Simulation summary

According to r2SCAN+SOC, HfZrN [Cmmm] (+2% uniaxial strain along [010]) has a volume of 16 Å³ per atom.
According to rev-vdW-DF2, AlB3N3P [Imm2] has a formation energy from the elements of -0.8 eV per atom.
According to PBE+D3(BJ), AgSbOTe [P3m1] has a density of states within about 0.4 eV of the Fermi energy of 0.402 states/eV per atom.
At the PET-OMat-S (machine-learned potential) level, Ge5SiN8 [Pm] shows a volume of 12 Å³ per atom.
At the PBE0 level, HgZnS2 [P63mc] shows a computed energy gap of 1.8 eV.
According to PET-OMat-S (machine-learned potential), CuFeSeTe [R3m] has a volume of 19 Å³ per atom.
According to SevenNet-0 (machine-learned potential), PbCaHfSnO6 [F-43m] has a formation energy from the elements of -2.4 eV per atom.
According to DFT (PBEsol), CdZnSSe [Pmm2] (remark: doubtful) has a mean high-frequency relative permittivity of 7.024 and a n∞ (orientational average) of 2.650.
According to DFT (PBEsol), K2PdCl4 [P4/mmm] (+2.4% biaxial strain in the (100) plane) has a volume of 30 Å³ per atom. In the lab, unstrained K2PdCl4 (P4/mmm) shows a volume of 28.77 Å³/atom (diffraction).
At the HSE06+D3(BJ)-ATM level, Hf2ZrTiO8 [C222] (+3.6% biaxial strain in the (001) plane) shows a computed energy gap of 4.6 eV.
At the rev-vdW-DF2 level, WMoTe4 [Pm] shows a computed energy gap of 0.0 eV.
According to EAM (force field), CoCuAl5 [Cm] has a volume of 15 Å³ per atom.
At the DFT-LDA level, SnGe6Pb [P3m1] (+1.5% biaxial strain in the (0001) plane) shows a density of states within about 0.2 eV of the Fermi energy of 0.115 states/eV per atom and an average in-plane stress (σxx + σyy)/2 (tensile > 0) of 1.765 GPa.
At the GLLB-SC level, BN [P63/mmc] (-0.5% biaxial strain in the (0001) plane) shows a computed minimum direct band gap of 6.553 eV. In the lab, BN (hexagonal (h-BN), P63/mmc) shows a smallest direct gap of 6.4 eV (film, 300 K, photocurrent spectroscopy).
According to revPBE, ScYTa2O8 [C2] has a computed minimum direct band gap of 3.927 eV.
According to rSCAN, SiGe [I-4m2] (on the lattice of SiSn) has a computed energy gap of 0.0 eV. In the lab, Si0.5Ge0.5 (alloy, amorphous) shows an optical gap of 1.45 eV (film, hydrogenated a-Si,Ge:H, about 50 at.% Ge, glow discharge, Tauc plot).
At the HSE06 hybrid DFT level, Hg3ZnSe4 [P3m1] shows a computed minimum direct band gap of 0.302 eV.
According to AM05, CaCoNiAs2 [I-4m2] has a volume of 16 Å³ per atom.
According to DFT (PBEsol), ZnPdO2 [Pmna] has a computed minimum direct band gap of 1.071 eV.
At the PBE0 level, cuprite (Cu2O) shows a computed minimum direct band gap of 2.830 eV. Experiment gives it a band gap of 2.17 eV (cuprite, single crystal, 1.2 K, optical absorption).
At the revTPSS level, a sheet of Zr3Se5S shows a directionally averaged hole effective mass (harmonic mean) of 0.199 m₀.
At the MACE-MPA-0+D3(BJ) (machine-learned potential) level, GeZr2O6 [C2] shows a volume of 17 Å³ per atom.
At the rigid-ion Morse (force field) level, BaSrTi2O6 [Fm-3m] shows a Hill-averaged shear modulus GH of 91.67 GPa, a VRH-averaged elastic modulus E of 232.1 GPa, a stiffness matrix element C11 of 239.3 GPa, a stiffness matrix element C12 of 128.3 GPa, a stiffness matrix element C44 of 128.3 GPa and a Poisson's ratio νH in the Hill approximation of 0.266.
According to r2SCAN+rVV10, RhCo [P-6m2] has a volume of 12 Å³ per atom.